First-principles data

With RPBE, we obtain for CuAu-ordered Ga2PAs (P-4m2) a computed band gap of 0.68 eV. Experimentally, GaP0.5As0.5 (alloy, F-43m) has a band gap of 2.05 eV.

Calculations on N8Si3Zr3 (R3, no. 146) with TPSS (remark: doubtful: it includes the strain energy of another functional's geometry) yield a ΔHf of -1.14 eV atom⁻¹.

Calculations on Al2CoCu2 (R3m, no. 160) with PET-OMat-S (machine-learned potential) yield a volume per atom of 13.0 Å³ per atom.

Calculations on NPTi2 (P4/mmm, no. 123) (at 6 GPa) with DFT (LDA) yield a N(E) within ~0.2 eV of EF of 0.550 states/eV per atom and an avg. Fermi velocity vF of 5.299 10⁵ m/s.

With PET-OMAD-S+D3(BJ) (machine-learned potential), we obtain for SbSe3Sr (R-3, no. 148) a volume per atom of 29.4 Å³ per atom.

With DFT-PBEsol, we obtain for Al6Cu3Pt (Pm, no. 6) a d_min(Pt–first shell) of 2.479 Å and a distance from platinum to the furthest atom in its first coordination sphere of 2.878 Å.

Calculations on AlC3Hf5Si (R3m, no. 160) (+2% biaxial strain in the (0001) plane, other dimensions held) with DFT-PBEsol yield a mean nearest-neighbour (NN) spacing of 2.403 Å, a d_min(Al–first shell) of 3.019 Å and a distance from aluminum to the furthest atom in its first coordination sphere of 3.322 Å.

With DFT-r2SCAN, we obtain for SiWZr (P-62m, no. 189) a volume per atom of 16.8 Å³ per atom.

With revTPSS, we obtain for ordered In0.5Ga0.5As0.5Sb0.5 (R3m, no. 160) a N(E) within ~0.2 eV of EF of 0.096 states/eV per atom.

With HSE06@PBE, we obtain for AlGaO3 (R-3, no. 148) a computed band gap of 5.47 eV. Measurements on AlGaO3 (alloy, R-3c) find a band gap of 6.45 eV (film, XPS energy-loss onset).

Calculations on ordered PbZnS1.5Se0.5 (P3m1, no. 156) (on the lattice of Cd2Zn2S3Se) with GLLB-SC yield an average electron effective mass of 0.61 mₑ.

With DFT-PBE, we obtain for K2CuAs (Cmcm) an average electron effective mass of 0.27 mₑ.

With DFT-PBEsol, we obtain for W2MoO9 (Cmmm) (-2.25% uniaxial strain along [010]) a distance from tungsten to the furthest atom in its first coordination sphere of 1.915 Å and a mean lateral strain ε_lat of 0.317 %.

Calculations on MgS2TeZn2 (Imm2, no. 44) with MACE-MPA-0 (machine-learned potential) yield a shear modulus (VRH average) of 19.03 GPa, a Hill-averaged Young's modulus of 50.73 GPa, a ν (Hill average) of 0.333, a vL (polycrystal) of 4.388 km/s, a S-wave velocity of the polycrystalline material of 2.195 km/s and a Debye temperature (elastic) of 253.1 K.

Calculations on HfSTe (R3m) with DFT-PBEsol yield a ΔHf of -1.05 eV atom⁻¹.

With PET-MAD-S 1.6 (machine-learned potential), we obtain for ordered Sn0.25Ge0.25Si0.5O2 (C2, no. 5) (-1.5% biaxial strain in the (001) plane) a volume per atom of 14.8 Å³ per atom.

Calculations on SnCO4 (P321) with DFT-PBEsol yield a ΔHf of -0.81 eV atom⁻¹.

Calculations on InSn (P63/mmc, no. 194) with DFT-PBEsol yield a N(E) within ~0.2 eV of EF of 0.524 states/eV per atom and an avg. Fermi velocity vF of 10.01 10⁵ m/s.

With PET-OMat-S (machine-learned potential), we obtain for Sb3N5 (Imm2) (remark: without LO-TO splitting) a highest Γ-point phonon frequency of 811 cm-1.

Calculations on LuO3Sc (R32, no. 155) with MACE-MPA-0+D3(BJ) (machine-learned potential) yield a ΔHf of -3.83 eV atom⁻¹.

Calculations on Y2ZrO5 (Pnma) (+1% uniaxial strain along [001]) with DFT-PBEsol yield an a-axis length of 10.57 Å, a b of 3.690 Å, a lattice parameter c of 11.54 Å, a density of 5.151 g cm⁻³, a mean nearest-neighbour (NN) spacing of 2.118 Å and a d_min(O–first shell) of 1.955 Å.

Calculations on ordered Sn0.2Si0.8C (R3m, no. 160) with DFT (LDA) yield a computed band gap of 0.36 eV.

Calculations on ordered Ca0.5Sr0.5TiO3 (P4/mmm, no. 123) with r²SCAN+rVV10 yield a computed band gap of 2.21 eV.

Calculations on ordered Cd0.4Zn0.6S0.8Se0.2 (R3m, no. 160) (at 0.5 GPa) with WC yield an average electron effective mass of 0.14 mₑ.